In4PBiSb2 (Amm2) was studied in r2SCAN+SOC, where its volume equals 33 Å³/atom.

Within PBEsol, PbSnSeTe (Pmm2) is found to have a volume of 30 Å³/atom.

InAsO4 (No. 82) was studied in HSE06, where its volume equals 20 Å³/atom.

Within SevenNet-0 (machine-learned potential), Ga4PAs2Sb (No. 82) is found to have a volume of 24 Å³/atom.

GeSiC2 (P-4m2) was studied in PET-OMAD-S (machine-learned potential), where its volume equals 11 Å³/atom.

SnSrK2S4 (No. 121) was studied in r2SCAN, where its volume equals 27 Å³/atom.

PdCa2Ge (No. 38) was studied in PBEsol, where its volume equals 24 Å³/atom.

Within OFR2, HgTi2 (No. 139) is found to have a volume of 18 Å³/atom.

FePt2Ni (C2/m) was studied in r2SCAN, where its volume equals 14 Å³/atom.

Ga5PAsSb3 (No. 160) was studied in LDA, where its volume equals 25 Å³/atom.

Within PBEsol, Mg2PbH6 (No. 123) is found to have a volume of 13 Å³/atom.

BaCu2HfTe4 (I222) was studied in rMS-RPBEl, where its volume equals 34 Å³/atom.

Lu2Si2O7 (No. 12) was studied in r2SCAN, where its volume equals 13 Å³/atom. Experimentally, it has a volume of 12.51 Å³/atom (293 K, diffraction).

Hg2MgTe3 (No. 36) was studied in HSE06, where its volume equals 35 Å³/atom.

Within r2SCAN+rVV10, ordered Sn0.1Ge0.3Si0.6 (No. 44) is found to have a volume of 22 Å³/atom.

In4NPAs2 (No. 160) (+2% uniaxial deformation along [1-100]) was studied in SevenNet-0 (machine-learned potential), where its volume equals 25 Å³/atom.

Within LDA, CaMgPt2Al (I-4m2) is found to have a volume of 19 Å³/atom.

Rb2H2Te (No. 15) (under biaxial strain of +0.8% in the (100) plane) was studied in PBEsol, where its volume equals 30 Å³/atom.

Within LDA, SiP (P-3m1) (+2% biaxial strain in the (0001) plane) is found to have a volume of 19 Å³/atom. Experiment gives unstrained SiP (Cmc21) a volume of 20.64 Å³/atom (293 K, diffraction).

Within MACE-MPA-0+D3(BJ) (machine-learned potential), Cs2SiGeH6 (No. 6) (remark: doubtful: it relaxed to a cell whose proportions differ from the given one's by over 8%) is found to have a volume of 20 Å³/atom.

TaVGe4 (No. 12) (pressurized to 20 GPa) was studied in LDA, where its volume equals 14 Å³/atom.

Ti2BiKO6 (No. 99) was studied in PBEsol, where its volume equals 12 Å³/atom.

Within PBEsol+D3, Sr2AsCl (No. 166) (under biaxial strain of +3% in the (0001) plane) is found to have a volume of 30 Å³/atom.

Within r2SCAN+D3(BJ)-ATM+SOC, Sn2V2ZrHf (No. 63) is found to have a volume of 19 Å³/atom.

A-Gd2O3 (under biaxial strain of -2.4% in the (10-10) plane) was studied in r2SCAN, where its volume equals 14 Å³/atom. Experimentally, unstrained Gd2O3 (Ia-3) has a volume of 15.80 Å³/atom (293 K, diffraction).

Within HSE06, CuNiTe (No. 216) (under biaxial strain of -2% in the (001) plane) is found to have a volume of 16 Å³/atom.

Within HSE06, GaB2P3 (No. 156) (under biaxial strain of +0.8% in the (0001) plane) is found to have a volume of 14 Å³/atom.

L21 InAu2Hf was studied in HSE06, where its volume equals 19 Å³/atom. Experiment gives it a volume of 17.28 Å³/atom (diffraction).

Within r2SCAN, InAg3Cu (No. 8) is found to have a volume of 17 Å³/atom.

Within SG4, ZnTi2N MAX phase is found to have a volume of 13 Å³/atom.

Within PBEsol, AuAg2MnS4 (No. 121) is found to have a volume of 20 Å³/atom.

Within r2SCAN, Ce2O2S (No. 164) is found to have a volume of 19 Å³/atom.